DFT results

## Mg2CrTaN4 (P2/m), +1.5% uniaxial strain along [100]
HSE06 results
mean atomic volume: 10 A^3/atom

## Ba₄AgAuO₆ (barium silver gold oxide) (Cmcm, No. 63)
PBEsol results
mean atomic volume: 18 A^3/atom
measured: volume 18.22 Å³/atom (diffraction)

## C6H5NO3 (P21/m), at 1 GPa
r2SCAN+D3(BJ)-ATM results
mean atomic volume: 9 A^3/atom
measured: C6H5NO3 (P21/m) at ambient pressure: volume 9.91 Å³/atom (125 K, diffraction)

## C₄H₅NO₄Se (P-1, No. 2), +0.8% uniaxial deformation along [010]
MACE-MPA-0+D3(BJ) (machine-learned potential) results
mean atomic volume: 11 A^3/atom

## Co-Mo compound CoMo₁₁ (Immm, No. 71)
MACE-MPA-0 (machine-learned potential) results
mean atomic volume: 15 A^3/atom

## Co₃Ge₂Se₂ (R-3m, No. 166)
MACE-MPA-0 (machine-learned potential) results
mean atomic volume: 15 A^3/atom

## Pd₆SbTe₂ (I4mm, No. 107)
HSE12 results
mean atomic volume: 19 A^3/atom

## TlPtBiO6 (P312), +1.6% biaxial strain in the (10-10) plane
PBEsol results
mean atomic volume: 13 A^3/atom

## Pt₅CdSi (platinum cadmium silicide) (P4/mmm, No. 123)
optB88-vdW results
mean atomic volume: 16 A^3/atom

## Ga₃Al₂PSb₄ (R3m, No. 160), -1.2% uniaxial deformation along [11-20]
MACE-MPA-0 (machine-learned potential) results
mean atomic volume: 28 A^3/atom

## Mo-Ru-Co compound MoRuCo (Amm2, No. 38), biaxial ε_∥ = -1%, (001) plane
MACE-MPA-0 (machine-learned potential) results
mean atomic volume: 13 A^3/atom

## C₅FeO₅ (C2/c, No. 15), biaxial ε_∥ = -1%, (001) plane
r2SCAN+D3(BJ) results
mean atomic volume: 15 A^3/atom
measured: unstrained C5FeO5 (C2/c): volume 16.01 Å³/atom (diffraction)

## C₁₄H₂₀AuF₁₂N₂O₂ (P2/c, No. 13)
SevenNet-l3i5+D3(BJ) (machine-learned potential) results
mean atomic volume: 10 A^3/atom

## MgSiO₃ post-perovskite, under an applied pressure of 4.5 GPa
PBEsol results
mean atomic volume: 8 A^3/atom
measured: MgSiO3 (Pbca) at ambient pressure: volume 10.43 Å³/atom (diffraction)

## InBP2 (P3m1), +0.75% biaxial strain in the (0001) plane
r2SCAN results
mean atomic volume: 18 A^3/atom

## ZnSe (R3m)
PET-OMat-S (machine-learned potential) results
mean atomic volume: 24 A^3/atom
measured: ZnSe (F-43m): volume 22.55 Å³/atom (diffraction)

## AlN (aluminum nitride)
MEAM (force field) results
mean atomic volume: 10 A^3/atom
measured: volume 10.43 Å³/atom (diffraction)

## KLuO₂ (potassium lutetium oxide) (P6₃/mmc, No. 194), under an applied pressure of 5 GPa
MACE-MPA-0 (machine-learned potential) results
mean atomic volume: 15 A^3/atom

## In₃GaPAs₃ (Cm, No. 8), biaxial ε_∥ = +2%, (001) plane
SevenNet-0 (machine-learned potential) results
mean atomic volume: 28 A^3/atom

## scheelite ScVO₄, -2.4% uniaxial deformation along [110]
PET-OMat-S (machine-learned potential) results
mean atomic volume: 11 A^3/atom
measured: unstrained ScVO4 (I41/amd): volume 11.72 Å³/atom (diffraction)

## Zr₂SnSe₆ (zirconium tin selenide) (C2/m, No. 12)
rev-vdW-DF2 results
mean atomic volume: 26 A^3/atom

## Co-In compound CoIn₂ (Fddd, No. 70), +0.75% uniaxial deformation along [001]
MACE-MPA-0 (machine-learned potential) results
mean atomic volume: 19 A^3/atom
measured: unstrained CoIn2 (Fddd): volume 18.46 Å³/atom (diffraction)

## C2H8N2 (P21/c), at 4 GPa
PET-OMAD-S+D3(BJ) (machine-learned potential) results
mean atomic volume: 6 A^3/atom
measured: C2H8N2 (P21/c) at ambient pressure: volume 7.22 Å³/atom (296 K, diffraction)

## Na2MgZrSeS3 (C2/m), C2/m order with 44% unlike pairs
r2SCAN results
mean atomic volume: 21 A^3/atom